DFT results

| compound | space group | case | measured | theory | calculated band-gap energy [eV] |
|---|---|---|---|---|---|
| HfTaZrSi6 | P2 | on the lattice of HfTaVSi6 | - | HSE | 0.0 |
| titanium diselenide | P63mc | - | TiSe2 (1T, normal (undistorted) phase, P-3m1): band gap 0.08 eV (single crystal, ARPES) | HSE06+D3(BJ) | 0.0 |
| CsBi2F7 | Cmmm | uniaxial [001] strain of -0.75% | - | DD-RSH-CAM | 7.2 |
| ZrPtS3Te | P3m1 | - | - | HISS | 0.0 |
| ordered Ba0.25Sr0.5Ca0.25Te | P2/m | (100)-plane biaxial strain: -0.5% | - | HISS | 2.6 |
| ZnAlAsTe | R3m | - | - | LC-ωPBE | 6.4 |
| NbNi6Al | P-6m2 | - | - | HSE | 0.0 |
| LaIrCuZn | R3m | in the unit cell of SrIrCuZn | - | HSE | 0.0 |
| NiRu2 | P-3m1 | on the lattice of NiCu2 | - | HSEsol | 0.0 |
| SiGe7 | I-42m | - | - | WC | 0.2 |
| zinc metasilicate | Amm2 | - | - | HSE | 4.8 |
| Rb2PbCd2Se4 | C2/m | - | - | r²SCAN | 1.6 |
| NiPdZn2As2 | P-4m2 | - | - | r²SCAN | 0.0 |
| AlB4N5 | I-4m2 | -2.25% biaxial strain in the (001) plane | - | TPSS | 3.0 |
| NbTaMo4 | Cmmm | +3% shear strain between [100] and [001] | - | GGA-PBEsol | 0.0 |
| BaCaSe2 | P63/mmc | on the lattice of BaCaS2 | - | HISS | 2.7 |
| ordered AgAuTe0.5Se0.5 | Cmm2 | - | - | M06-SX | 0.7 |
| RuPtZnAl | F-43m | - | - | vdW-DF | 0.0 |
| LiAcPb2Se4 | I4/mmm | - | - | HSE | 1.2 |
| ZrVCSi | P-3m1 | - | - | HISS | 0.0 |
| CsAgO2 | C2/c | - | - | GW (G0W0 from r2SCAN) | 3.4 |
| PtSiS | Pca21 | - | - | LDA | 1.1 |
| TaCo2As2 | P-3m1 | in the unit cell of TaCo2P2 | - | rSCAN | 0.0 |
| Ni2CuSn | P63/mmc | - | - | HSEsol | 0.0 |
| MgAgSe2O6 | C2/m | uniaxial [100] strain of -1.2% | - | GGA-PBEsol | 0.0 |
| MoO2I2 | C2/c | under 2 GPa | - | HSEsol+SOC | 0.0 |
| YNi | Pm-3m | in the unit cell of YPt | - | GGA-PBEsol | 0.0 |
| YSc2In2N5 | C2/m | - | - | r²SCAN | 1.8 |
| Li2TlAlSe2S2 | C2 | - | - | HSE | 2.1 |
| WSSe | P-6m2 | +1.2% shear, axes [1-100] and [0001] | WSSe (P3m1): optical gap 1.89 eV (film, 1 layer, 4 K, reflectance contrast and photoluminescence) | HSE06+D3 | 1.3 |
| rhombohedral tungsten disulfide | - | uniaxial [1-100] strain of -0.8% | unstrained WS2 (3R, R3m): optical gap 2.07 eV | DD-RSH-CAM | 1.8 |
| Rb3La3S3Te2Se | Cm | in the unit cell of K3La3S3Te2Se | - | HISS | 2.9 |